- Ni2Co3Ge (space group P-3m1): SCAN (remark: doubtful) volume per atom 11 Å³/atom
- NbYSrBaO6 (space group I-4): r²SCAN volume per atom 15 Å³/atom
- ZnGeSe (space group P3m1): r²SCAN+SOC volume per atom 20 Å³/atom
- MnInCu2Se4 (space group I-42m): r²SCAN volume per atom 23 Å³/atom
- ZnK2Rb2P2 (space group R-3m): PET-OMat-S (machine-learned potential) volume per atom 37 Å³/atom
- Al4NiCo3 (space group Im-3m): r²SCAN (remark: doubtful) volume per atom 11 Å³/atom
- Cu2CdGeTe4 (space group I-42m): r²SCAN volume per atom 29 Å³/atom
- InPd5Zr4 (space group P4/mmm), uniaxial strain ∥ [110]: -1%: r²SCAN volume per atom 18 Å³/atom
- ZrSe (space group P6_3/mmc): SOGGA volume per atom 19 Å³/atom
- Sb2RuFeO6 (space group P4/mmm): r²SCAN volume per atom 12 Å³/atom
- Hf2SnSrO6 (space group P4/mmm): GGA-PBEsol volume per atom 14 Å³/atom
- PtTaSe3Te (space group Cm), +1% equibiaxial strain in (100): rev-vdW-DF2 volume per atom 24 Å³/atom
- HgRb4P2 (space group R-3m): PET-OMAD-S (machine-learned potential) volume per atom 39 Å³/atom
- AlTi3C2 (space group P6_3/mmc), -1% equibiaxial strain in (11-20): TM volume per atom 12 Å³/atom
- Ti3C2As (space group P6_3/mmc), -2% equibiaxial strain in (10-10): r²SCAN+D3(BJ) volume per atom 12 Å³/atom
- Cs3KAg2P2 (space group Pm): LDA volume per atom 30 Å³/atom
- CrSb2 (space group Pnn2), +1% uniaxial strain along [100]: PET-OMat-S (machine-learned potential) volume per atom 24 Å³/atom [observed: unstrained CrSb2 (Pnnm): volume 22.59 Å³/atom (diffraction)]
- SnZnRb2Te4 (space group I-42m), uniaxial strain ∥ [001]: -1.5%: r²SCAN volume per atom 36 Å³/atom
- Sn2HfSSe5 (space group P3m1), uniaxial strain ∥ [1-100]: +0.75%: r²SCAN+D3(BJ) volume per atom 26 Å³/atom
- In3Pt7 (space group C2/m): PET-OMat-S (machine-learned potential) volume per atom 17 Å³/atom
- LiBiO2 (space group P21/m): LDA volume per atom 14 Å³/atom [observed: LiBiO2 (Ibam): volume 14.51 Å³/atom (diffraction)]
- Zn3MgS3Te (space group R3m): GGA-PBEsol volume per atom 22 Å³/atom
- MoSeTe (space group Cm), -1% equibiaxial strain in (100): LDA volume per atom 22 Å³/atom
- LuSeH (space group P-6m2): WC volume per atom 15 Å³/atom